Simulation summary

Crystal & Space group & System & measured & Functional & Remark & Calculated band gap [eV] \\
\hline
NaCN₄H₃O & Pmma & ultrathin sheet, 1L nanosheet & - & HSE06+D3 & - & 5.95 \\
In3AsSb2 & Cmc21 & - & - & HSE06 & - & 0.00 \\
GaIn₃Se₄Te₄ & P1 & - & - & HSEsol & - & 1.29 \\
Ga₂Ir₂LaSr & P3̄m1 & (112̄0) face, film thickness 6.4 Å & - & PBEsol & - & 0.00 \\
Co₅Ru₂ & - & (0001)-cut slab, film thickness ~14 Å, {111}-oriented with respect to the parent cubic axes, Cu in place of the outermost Ru & - & PBEsol & - & 0.00 \\
ZnAgScY & F4̄3m & (110) face, film thickness 7.3 Å & - & AM05 & - & 0.00 \\
aluminum (Al) & P4₁32 & (001) face, film thickness 5.2 Å & bulk Al (Fm-3m): band gap 0 eV (a metal, no gap) & r2SCAN & - & 0.00 \\
ordered Hf₀.₇₅Ti₀.₂₅Te₂ & R3̄m & ultrathin sheet, 3L & - & HISS & - & 0.00 \\
Al₃Ga₂Zr & C2/c & (001) face, film thickness 11.7 Å & - & r2SCAN & - & 0.00 \\
RhKTe₂ & P3̄m1 & - & - & HSE03+SOC & - & 0.48 \\
Nb5Cu & P4/mmm & - & - & rev-vdW-DF2 & - & 0.00 \\
Li2TeS3 & P21/c & - & band gap 1.95 eV (powder, diffuse reflectance) & HSE06 & doubtful: the result may owe much to the strain of another method's geometry & 1.39 \\
ordered Ge₀.₇₅Si₀.₂₅ & Pmm2 & (010) face, H-passivated thin film, t = 6.5 Å & - & GW (G0W0@r2SCAN) & - & 1.97 \\
Bi₂In₂Ba₂P & C2/m & (010) face, film thickness 10.8 Å & - & HSE06 & - & 0.00 \\
GaHg₂AgSe₃S & Cm & - & - & PBEsol & - & 0.00 \\
TaZrC₂ & Pmmn & - & - & BLYP & - & 0.00 \\